Simulation summary

When SnGeSeTe (P4mm) is calculated with PBEsol, the polycrystalline shear modulus in the Voigt-Reuss-Hill approximation is 19.93 GPa, the VRH Young's modulus is 52.11 GPa, the elastic stiffness constant C11 is 96.57 GPa, the elastic stiffness constant C12 is 52.43 GPa, the elastic stiffness constant C13 is 6.12 GPa and the elastic stiffness constant C33 is 92.09 GPa.
When PtTa (P4/nmm) is calculated with HSE12s, the DOS near EF (about ±0.2 eV) is 0.334 states/eV per atom and the mean magnitude of the group velocity on the Fermi surface is 7.190 10⁵ m/s.
We ran PBEsol on Ni2TaB2 (I4/mmm) and found that its heat of formation is -0.59 eV/atom.
When InMgLi2 (Fm-3m) is calculated with LDA, the heat of formation is -0.29 eV/atom.
We ran SOGGA on stannite CZGeSe (I-42m) (biaxially strained by +2% in the (001) plane) (remark: without LO-TO splitting) and found that its top zone-centre optical mode is 257 cm⁻¹.
We ran MACE-MPA-0 (machine-learned potential) on La2MgSr (Fm-3m) and found that its frequency of the lowest Γ-point optical mode (negative values denote imaginary frequencies) is 77.45 cm⁻¹.
When ZrCoAs (F-43m) (+1.2% biaxial strain in the (001) plane) is calculated with LDA, the atomic volume is 15.8 Å³ per atom.
We ran r2SCAN on MnP-type palladium monosilicide (-2.4% [001] uniaxial strain) and found that its atomic volume is 14.7 Å³ per atom. In the lab, unstrained PdSi (Pnma) shows a volume of 14.51 Å³/atom (diffraction).
We ran r2SCAN on Zn4AgInLa6 (I4/mmm) (+1.2% [001] uniaxial strain) and found that its atomic volume is 27.5 Å³ per atom.
When Al2Ga2Sb3As (Pmm2) is calculated with MN15-L, the direction-averaged hole mass mh (harmonic mean) is 0.182 m₀.
When Bi2O3 (bismuth trioxide) (R-3c) is calculated with MACE-MPA-0+D3(BJ) (machine-learned potential), the atomic volume is 16.4 Å³ per atom. When Bi2O3 (P-421c) is measured, the volume is 16.88 Å³/atom (diffraction).
When Pb5SrSi2Cl4 (C2/m) is calculated with r2SCAN, the Sr–neighbour distance averaged over the 6 closest atoms is 3.028 angstrom and the Pb–neighbour distance averaged over the 6 closest atoms is 3.182 angstrom.